Simulation summary

Ba4Hf3O10 (space group I4/mmm), at 4 GPa by OFR2 → volume 15 Å³/atom
LaInAl3 (space group I4mm) by OFR2 → volume 22 Å³/atom
LiZnN (space group F-43m), uniaxially strained by +0.5% along [111] by SCAN → volume 10 Å³/atom; vs measured: unstrained LiZnN (F-43m): volume = 9.67 Å³/atom (diffraction)
WNi3 (space group P63/mmc) by optPBE-vdW → volume 12 Å³/atom
Sc3AlN4 (space group Pm-3m), under 10 GPa by MACE-MPA-0 (machine-learned potential) → volume 10 Å³/atom
KNbO3 (space group P4mm) by rSCAN → volume 13 Å³/atom; vs measured: volume = 12.98 Å³/atom (diffraction)
SiP (space group C2/m), +1.5% uniaxial strain along [010] by PET-MAD-S 1.6+D3(BJ) (machine-learned potential) → volume 20 Å³/atom; vs measured: unstrained SiP (Cmc21): volume = 20.64 Å³/atom (293 K, diffraction)
WMnFeAl (space group F-43m), (001) in-plane biaxial strain of -1% by r²SCAN → volume 12 Å³/atom